Relaxed structures from a DFT study of interstitial Pd in In2O3 (Ia-3)

They can include metastable forms and reference structures, such as a clean host or a free molecule. Learned potentials proposed many of the starting structures, and made any amorphous part.

A periodic cell (In32O48Pd, charge +4), relaxed in r2SCAN with forces of up to 0.29 eV/Å left:
81
Lattice="0 0 -10.1568 0 10.1568 0 10.1568 0 0" pbc="T T T"
In 5.102 10.112 -10.151
O 3.362 1.31 -9.152
O 6.488 3.74 -9.17
O 1.421 6.428 -9.157
O 8.697 8.743 -9.144
Pd 1.249 1.246 -8.917
O 1.009 3.356 -8.852
O 9.36 1.318 -8.821
O 3.739 4.102 -8.756
O 6.064 6.509 -8.809
O 4.112 8.716 -8.793
O 1.342 9.358 -8.839
O 6.43 1.006 -8.744
O 8.842 5.969 -8.744
In 5.085 2.578 -7.909
In 10.097 7.541 -7.912
In 2.254 5.086 -7.583
In 7.245 5.098 -7.605
In 7.946 10.133 -7.59
In 3.052 9.982 -7.448
In 5.134 7.584 -7.244
In 9.983 2.717 -7.115
O 1.313 1.009 -6.804
O 3.767 6.04 -6.5
O 6.424 9.202 -6.499
O 4.103 1.406 -6.423
O 6.04 3.661 -6.396
O 8.755 4.215 -6.418
O 0.994 6.489 -6.421
O 9.208 8.754 -6.418
O 8.72 1.371 -6.053
O 1.407 3.739 -6.061
O 6.528 6.428 -6.035
O 3.744 8.754 -5.948
In 10.114 0.012 -5.064
In 2.579 2.253 -5.079
In 5.112 5.111 -5.051
In 2.559 7.245 -5.064
In 7.617 7.964 -5.061
In 5.125 0.006 -5.042
In 7.585 2.918 -5.029
In 0.008 5.12 -5.036
O 1.418 8.842 -4.193
O 6.509 1.353 -4.099
O 3.661 3.767 -4.123
O 8.729 6.434 -4.107
O 3.74 0.992 -3.674
O 1.006 1.421 -3.734
O 9.203 3.664 -3.738
O 1.354 6.064 -3.652
O 4.128 6.527 -3.734
O 6.056 8.728 -3.729
O 6.429 4.127 -3.635
O 8.82 9.214 -3.626
In 10.152 7.602 -2.952
In 5.098 2.558 -2.918
In 2.919 5.133 -2.578
In 2.249 10.097 -2.619
In 7.212 10.151 -2.563
In 7.964 5.103 -2.547
In 10.132 2.57 -2.216
In 5.103 7.616 -2.199
O 8.744 1.017 -1.465
O 4.214 3.742 -1.407
O 1.369 4.109 -1.445
O 6.433 6.055 -1.434
O 1.017 8.698 -1.418
O 3.745 9.207 -1.409
O 5.97 1.418 -1.322
O 9.214 6.538 -1.342
O 8.754 3.746 -0.956
O 3.664 6.424 -0.961
O 6.54 8.82 -0.949
O 1.324 1.34 -0.803
In 9.831 9.83 -0.331
In 2.715 3.048 -0.178
In 7.543 2.251 -0.068
In 0.013 5.101 -0.05
In 5.12 5.125 0.001
In 7.601 7.21 -0.011
In 2.572 7.946 -0.03

A periodic cell (In32O48Pd, charge +3, atomic moments summing to 0.9 μB), relaxed in r2SCAN with forces of up to 0.15 eV/Å left:
81
Lattice="0 0 -10.1568 0 10.1568 0 10.1568 0 0" pbc="T T T"
In 0.016 0.053 -10.155
O 3.64 1.349 -9.198
O 6.458 3.713 -9.242
O 1.425 6.426 -9.174
O 8.617 8.775 -9.047
O 4.065 8.74 -8.852
O 9.195 1.45 -8.818
O 0.955 3.679 -8.815
O 6.067 6.494 -8.831
O 1.335 9.235 -8.763
O 6.399 0.992 -8.734
O 3.738 4.134 -8.744
O 8.744 6.192 -8.606
In 5.025 2.537 -7.974
In 0.222 7.681 -7.892
In 7.28 4.842 -7.673
In 2.881 0.033 -7.632
In 7.955 0.234 -7.561
In 2.197 5.043 -7.602
Pd 7.617 7.616 -7.617
In 0.052 2.539 -7.26
In 4.855 7.552 -7.341
O 6.49 9.041 -6.628
O 1.34 0.943 -6.49
O 8.835 4.085 -6.5
O 3.743 5.998 -6.471
O 4.123 1.397 -6.42
O 6.038 3.626 -6.416
O 1.012 6.492 -6.382
O 9.166 8.739 -6.403
O 6.616 6.457 -6.187
O 3.653 8.807 -6.059
O 8.776 1.363 -5.992
O 1.438 3.727 -6.036
In 2.539 2.182 -5.064
In 5.062 5.022 -5.079
In 0.023 5.055 -5.051
In 5.022 10.149 -5.056
In 0.023 0.022 -5.017
In 7.631 2.882 -5.041
In 2.553 7.27 -5.026
In 7.626 7.949 -4.872
O 6.49 1.315 -4.157
O 3.653 3.72 -4.119
O 8.746 6.395 -4.064
O 1.431 8.816 -4.09
O 4.154 6.484 -3.765
O 6.02 8.752 -3.762
O 3.727 0.96 -3.65
O 0.973 1.437 -3.718
O 9.192 3.645 -3.717
O 6.419 4.106 -3.674
O 1.355 6.042 -3.636
O 8.835 9.193 -3.603
In 5.061 2.527 -2.898
In 0.042 7.603 -2.864
In 2.892 5.053 -2.554
In 2.186 0.024 -2.523
In 7.269 0.046 -2.549
In 7.965 5.03 -2.528
In 0.016 2.55 -2.179
In 5.035 7.629 -2.213
O 6.4 6.04 -1.475
O 8.815 0.97 -1.403
O 6.043 1.431 -1.36
O 4.104 3.639 -1.359
O 1.351 4.116 -1.427
O 3.722 9.19 -1.441
O 9.214 6.481 -1.315
O 0.923 8.749 -1.312
O 1.425 1.356 -0.958
O 3.646 6.417 -0.986
O 6.488 8.838 -1.013
O 8.744 3.762 -0.921
In 7.608 7.284 -0.206
In 5.055 5.054 -0.06
In 2.524 7.963 -0.051
In 5.055 0.021 -0.026
In 7.603 2.194 -0.036
In 2.539 2.894 -0.013
In 0.055 5.084 -0.021
